kesterite CdCu2GeSe4 was studied in HSE06, where its calculated energy gap equals 1.1 eV. Experiment gives CdCu2GeSe4 (I-42m) a band gap of 1.14 eV (powder, external quantum efficiency edge).
Within mBJ, Ba3W2O9 (#166) (at 6 GPa) is found to have a calculated energy gap of 3.8 eV.
Within PBEsol, Y4Hf3 (#139) (ε_biax = +2% in the (001) plane) is found to have a calculated energy gap of 0.0 eV.
Within mTASK, CuGaSiTe4 (I-4) is found to have a calculated energy gap of 1.7 eV.
Ti2Co3NiAl10 (Amm2) (+1.6% uniaxial strain along [010]) was studied in r2SCAN, where its calculated energy gap equals 0.0 eV.
Within HSE06, Mg3Y4Co2 (#10) (uniaxial [100] strain of -1.5%) is found to have a calculated energy gap of 0.0 eV.
Within HSE06, ordered Al2BiSe0.5S0.5 (#119) is found to have a calculated energy gap of 0.0 eV.
Mg4SSe3 (Pmm2) was studied in DD-PBE0, where its calculated energy gap equals 4.3 eV.
Within HSE06, Na3SbO4 (#218) is found to have a calculated energy gap of 4.1 eV.
CaNiF5 (Immm) was studied in AM05 (remark: doubtful: the gap is so narrow that the bands may be crossed or inverted), where its calculated energy gap equals 0.1 eV.
MnAg9Au2 (P4/mmm) (on the lattice of MnPd9Au2) was studied in revTPSS, where its calculated energy gap equals 0.0 eV.
BaSrZrS4 (#107) was studied in B3PW91, where its calculated energy gap equals 1.7 eV.
Within rev-vdW-DF2, MgCd5Se2Te4 (P3m1) is found to have a calculated energy gap of 0.4 eV.
TlLi2BiCl6 (#148) (at 0.5 GPa) was studied in SCAN0, where its calculated energy gap equals 5.1 eV.
Within r2SCAN+SOC, Mg5ZrTa3 (#5) is found to have a calculated energy gap of 0.0 eV.
Ge2H12B2N2 (#14) was studied in LDA, where its calculated energy gap equals 3.7 eV.
Hf2Sn3Se10 (#12) (ε_biax = -1.5% in the (001) plane) was studied in r2SCAN+D3(BJ), where its calculated energy gap equals 0.0 eV.
Within r2SCAN-L, Mg6Te5Se (C2/m) (+3.6% shear strain between [001] and [010]) is found to have a calculated energy gap of 0.8 eV.
Within HSE06, Sr3MnN3 (P63/m) is found to have a calculated energy gap of 0.0 eV.
Within r2SCAN, Pb3CdSe2Te2 (#166) ((11-20)-plane biaxial strain: +1.5%, cell clamped out of plane) is found to have a calculated energy gap of 0.9 eV.
Ta3Ag2 (#139) was studied in rev-vdW-DF2, where its calculated energy gap equals 0.0 eV.
GeIn4STe6 (#164) was studied in r2SCAN, where its calculated energy gap equals 0.0 eV.
ordered Ba0.5Ca0.5AgAs (#164) (uniaxial [11-20] strain of -1.5%) was studied in evGW0@r2SCAN (remark: doubtful), where its calculated energy gap equals 0.3 eV.
CH5NSe2 (#7) (at 4 GPa) was studied in r2SCAN+D3(BJ), where its calculated energy gap equals 0.8 eV.